At the HISS level, monoclinic Ca₂MgRh₂ (C2/m) shows a cell volume per atom of 21.3 Å³ per atom.

According to r2SCAN, Mg4Sc3TiRh4Pt4 (P-42m) has a cell volume per atom of 15.8 Å³ per atom.

At the r2SCAN level, tetragonal Ag₄Zn₃ (I4/mmm) (remark: doubtful: it relaxed to a cell whose proportions differ from the given one's by over 8%) shows a cell volume per atom of 15.8 Å³ per atom.

At the r2SCAN level, monoclinic Nb₂NiPt (C2/m) shows a cell volume per atom of 15.2 Å³ per atom.

According to HSE06, rhombohedral Bi₂Sr₃ (R-3c) has a cell volume per atom of 46.3 Å³ per atom.

According to r2SCAN, monoclinic Ag₈In₃ (C2/m) has a cell volume per atom of 18.5 Å³ per atom.

According to PBEsol, orthorhombic Hf₃Si₄Ta₄Ti (Amm2) has a cell volume per atom of 16.5 Å³ per atom.

According to r2SCAN+D3(BJ), trigonal Ag₃LaSb₂ (P-3m1) has a cell volume per atom of 23.4 Å³ per atom.

According to r2SCAN, trigonal Ag₃AlGa₂S₆ (P31m) has a cell volume per atom of 18.7 Å³ per atom.

At the r2SCAN level, Sc6CoNiIn4 (I4/mmm) shows a cell volume per atom of 20.2 Å³ per atom.

According to PBEsol, orthorhombic Co₂Y₂Zr (Immm) has a cell volume per atom of 19.6 Å³ per atom.

According to MACE-MPA-0 (machine-learned potential), LaCd3 (P63/mmc) has a cell volume per atom of 27.1 Å³ per atom.

According to PBEsol, monoclinic Ba₄Ca₃Ge₄Mg (Pm) has a cell volume per atom of 30.9 Å³ per atom.

According to MACE-MPA-0 (machine-learned potential), monoclinic AgBiO₈W₂ (C2/m) has a cell volume per atom of 14.3 Å³ per atom.

According to PBEsol, orthorhombic InNScZn (Cmcm) has a cell volume per atom of 16.4 Å³ per atom.

At the MACE-MPA-0 (machine-learned potential) level, tetragonal MnNbRu₃Ta (I4/mmm) shows a cell volume per atom of 15.4 Å³ per atom.

At the r2SCAN level, monoclinic Cd₂CsP₂Rb (C2/m) shows a cell volume per atom of 31.5 Å³ per atom.

According to SG4, monoclinic AgBaF₆ (C2/m) has a cell volume per atom of 15.0 Å³ per atom.

According to PET-OMat-S (machine-learned potential), tetragonal Al₁₆Hf₃Ir₂Ti (I4mm) has a cell volume per atom of 16.9 Å³ per atom.

At the HSE06 level, orthorhombic ordered InSe₀.₅S₀.₅ (Pmn2₁) shows a cell volume per atom of 26.9 Å³ per atom.

According to PET-OMat-S (machine-learned potential), orthorhombic ordered Sn₀.₃Ge₀.₃Si₀.₄ (Imm2) has a cell volume per atom of 25.7 Å³ per atom.

At the PBEsol level, orthorhombic Nb₃TaW₃ (Cmcm) (remark: doubtful: it relaxed to a cell whose proportions differ from the given one's by over 8%) shows a cell volume per atom of 16.6 Å³ per atom.

At the r2SCAN level, ZrTa2Fe3 (P4/mmm) shows a cell volume per atom of 14.9 Å³ per atom.

According to PET-OMat-S (machine-learned potential), Fe13Ir3 (P4/mmm) has a cell volume per atom of 12.5 Å³ per atom.

According to PBEsol, monoclinic GeNi₆Sc₂ (C2/m) has a cell volume per atom of 13.0 Å³ per atom.

At the r2SCAN level, orthorhombic CuPd₆Zn₂ (Fmmm) shows a cell volume per atom of 14.1 Å³ per atom.

According to r2SCAN, Ta5Nb3 (P4/mmm) has a cell volume per atom of 18.0 Å³ per atom.

According to SevenNet-0 (machine-learned potential), TlMnVCl6 (P312) has a cell volume per atom of 28.2 Å³ per atom.

At the r2SCAN level, monoclinic Cu₂NiPd₄ (C2/m) shows a cell volume per atom of 13.5 Å³ per atom.

As measured, Au2U (P6/mmm) has a volume of 20.31 Å³/atom (diffraction). According to PET-OMat-S (machine-learned potential), hexagonal Au₂U (P6/mmm) (remark: not the ground state) has a cell volume per atom of 20.7 Å³ per atom.

At the r2SCAN level, tetragonal NiRh₂Zn₃ (P4/mmm) shows a cell volume per atom of 12.8 Å³ per atom.

Experiment gives NaS (R-3m) a volume of 26.23 Å³/atom (diffraction). According to PBEsol, β-NaS has a cell volume per atom of 21.6 Å³ per atom.